cubic Li<sub>2</sub>PtGa [F-43m, cubic]; PBE; atomic volume: 14 A^3/atom; vs lab value: volume = 13.97 Å³/atom (diffraction)
monoclinic HfNbV<sub>2</sub>S<sub>8</sub> [P2/m, monoclinic]; LDA; atomic volume: 17 A^3/atom
trigonal MgZn<sub>2</sub>O<sub>3</sub> [P3m1, trigonal], under 6 GPa pressure; PBE; atomic volume: 12 A^3/atom
trigonal TaNbC<sub>2</sub> [P3m1, trigonal]; MACE-MPA-0 (machine-learned potential); atomic volume: 11 A^3/atom